rock-salt HfC (space group Fm-3m), (001) surface, 11.6 Å film | DFT-PBE | calculated band gap: 0.00 eV
Mg2CdZnS2O2 (space group Pm) | HSE06@PBE | calculated band gap: 2.42 eV
In3PAsSb (space group Cm), (010) surface, 8.7 Å film | DFT (LDA) | calculated band gap: 0.89 eV
Al6As5P (space group Cm) | DFT-r2SCAN | calculated band gap: 1.80 eV
NbTiCN (space group I-4m2) | DFT-PBEsol | calculated band gap: 0.00 eV
zinc-blende SnC | DFT (LDA) | calculated band gap: 0.88 eV
α-Cr(110) surface, film thickness 6.0 Å | DFT-PBE (remark: doubtful) | calculated band gap: 0.00 eV; vs measured: bulk Cr (Im-3m): band gap = 0 eV (a metal, no gap)
CdCl2 (space group R-3m), free-standing 2D crystal, layer count 5 | DFT (LDA) | calculated band gap: 3.21 eV; vs measured: bulk CdCl2 (R-3m): band gap = 6.4 eV (single crystal, near-normal-incidence reflectance)
SnSiO4 (space group Cmmm), (010) surface, 12.9 Å film | DFT (LDA) | calculated band gap: 1.48 eV
ScAlO3 (space group R3c), (11-20) surface, 7.7 Å film | DFT-PBE | calculated band gap: 3.68 eV
ZnTe (space group F-43m) | PBE0@PBE | calculated band gap: 2.67 eV; vs measured: band gap = 2.26 eV
LiAlH4 (space group P-43m) | DFT-HSE06 | calculated band gap: 5.05 eV
SnSi4C5 (space group Cm) | AM05 | calculated band gap: 0.28 eV
CsKPtCl3Br3 (space group R3m), (11-20) surface, 7.5 Å film | DFT-PBE | calculated band gap: 1.90 eV
Sc2BiO4Br(101) surface (space group P4/mmm), film thickness 7.2 Å | DFT-PBEsol | calculated band gap: 2.85 eV
Sb2Te3, free-standing 2D crystal | HSE06@PBE | calculated band gap: 1.15 eV